Calculated properties

trigonal Ba3SrNb2O9 (P-3m1, No. 164), +2.4% uniaxial strain along [11-20] | HSE06+BSE | EB of the lowest-lying direct exciton: 0.712 eV | energy of the lowest optically active exciton: 3.897 eV | RI at 589 nm (incl. excitons): 2.208
GeAt2 (P63mc), on the lattice of SnAt2 | GAM | average electron effective mass: 0.23 m_e
antiperovskite Sr3SnO (Pm-3m), +4.5% shear strain between [110] and [001] | WC | energy relative to the unstrained structure: 6.843 meV/atom | shearing stress (τ): 1.844 GPa
rhombohedral MgVN2 (R-3m, No. 166), spins alternating (0001) planes | HISS | net magnetization: 0.00 Bohr magnetons per atom
orthorhombic ordered InTe0.5S0.5 (Ima2, No. 46), +2.4% biaxial strain in the (001) plane, other dimensions held | r2SCAN | energy relative to the unstrained structure: 5.708 meV/atom | ⟨σ∥⟩ (tension positive): 1.248 GPa
Fe7Si (I4/mmm) | PBEsol | V/N: 10.7 Å3/atom
trigonal Hf3SnS7Se (P3m1, No. 156) | r2SCAN+D3(BJ) | average electron effective mass: 0.54 m_e
In2O2Te (I4/mmm) | PBEsol | electronic density of states near the Fermi level (within about 0.2 eV): 0.202 states/eV per atom
cubic UCoSb (F-43m, No. 216) | LDA (remark: doubtful: the cell isn't fully relaxed) | E_form: -0.21 eV atom⁻¹
cubic LiSe2 (Pa-3, No. 205) | r2SCAN+D4 | V/N: 21.3 Å3/atom
cubic MgCdGe (F-43m, No. 216) | LDA (remark: without LO-TO splitting) | highest-frequency Γ mode without LO–TO splitting: 213 1/cm
trigonal ZrCo2Sb2 (P-3m1, No. 164), at 3 GPa | vdW-DF3-opt2 | electronic density of states near the Fermi level (within about 0.2 eV): 0.772 states/eV per atom
SrLa2SnO6 (R3) | QSGW | computed energy gap: 6.29 eV
WVSSe3 (P3m1) | LDA (VWN) | electronic density of states near the Fermi level (within about 0.2 eV): 0.543 states/eV per atom
tetragonal LaCoSn6 (P4/mmm, No. 123), at 1 GPa | PBEsol+DMFT | long-time d-shell moment in the paramagnet (maximum over sites): 0.290 μB | largest instantaneous d-shell magnetic moment: 1.366 μB | quasiparticle mass renormalization: 1.155
monoclinic InGeS3 (C2/m, No. 12) | PET-OMat-S+D3(BJ) (machine-learned potential) | incompressibility: 36 GPa
monoclinic Cs2HgPo2 (C2/m, No. 12) | PBEsol | V/N: 51.3 Å3/atom
trigonal Pd4CuIn5 (P3m1, No. 156), on the lattice of Ag4CuIn5 | PBEsol (remark: doubtful: a control may not isolate what it is meant to, or may not be quite as described) | electronic density of states near the Fermi level (within about 0.2 eV): 0.457 states/eV per atom
MgCdTe2 (Pmc21) | MN15 | computed energy gap: 3.24 eV
cubic RbSrRhF6 (F-43m, No. 216) | r2SCAN | average electron effective mass: 1.91 m_e
orthorhombic MnPt7 (Cmmm, No. 65), +0.75% biaxial strain in the (001) plane | PBEsol | net magnetization: 0.54 Bohr magnetons per atom
cubic VRuFeIn (F-43m, No. 216) | HSE12s | Voigt–Reuss–Hill shear modulus: 111.3 GPa | VRH Young's modulus: 284.1 GPa | C11: 343.2 GPa | C12: 146.5 GPa | C44: 120.8 GPa | Poisson's ratio νH in the Hill approximation: 0.277
hexagonal CeCo3B2 (P6/mmm, No. 191), +3% biaxial strain in the (0001) plane | PBEsol+SOC | electronic density of states near the Fermi level (within about 0.2 eV): 0.806 states/eV per atom
rhombohedral Fe3Sn2 (R-3m, No. 166), +3% biaxial strain in the (0001) plane, other dimensions held | MACE-MPA-0 (machine-learned potential) | energy relative to the unstrained structure: 16.50 meV/atom | ⟨σ∥⟩ (tension positive): 4.874 GPa
Ir7Sn (Fm-3m), +0.8% uniaxial strain along [110] | PBEsol | V/N: 14.7 Å3/atom
tetragonal Hf3FeCo2 (P4/mmm, No. 123) | PBEsol+DMFT | long-time d-shell moment in the paramagnet (maximum over sites): 0.413 μB | largest instantaneous d-shell magnetic moment: 1.678 μB | quasiparticle mass renormalization: 1.595
cubic Fe6AlSnC2 (Fm-3m, No. 225) | PBEsol | net magnetization: 0.11 Bohr magnetons per atom
tetragonal iron digermanide (P4/mmm, No. 123), spins alternating (100) planes | HSE06 | computed energy gap: 0.00 eV; vs experimental value: FeGe2 (I4/mcm): band gap = 0 eV (metallic, no gap)
triclinic Zn2HgSe3 (P1, No. 1), on the lattice of Zn2HgS3 | PBEsol | average electron effective mass: 0.50 m_e
monoclinic C3H5N5 (P2_1/c, No. 14), at 1 GPa | PET-OMat-S+D3(BJ) (machine-learned potential) | V/N: 8.3 Å3/atom; vs experimental value: C3H5N5 (P21/c) at ambient pressure: volume = 9.01 Å³/atom (298 K, diffraction)
rhombohedral Sr2PtAl (R3m, No. 160), +2.4% biaxial strain in the (0001) plane | r2SCAN | electronic density of states near the Fermi level (within about 0.2 eV): 0.817 states/eV per atom | Fermi-surface average of vF: 4.497 10⁵ m/s | ⟨σ∥⟩ (tension positive): 1.555 GPa
orthorhombic AuPd4 (Immm, No. 71) | PET-OMat-S (machine-learned potential) | incompressibility: 157 GPa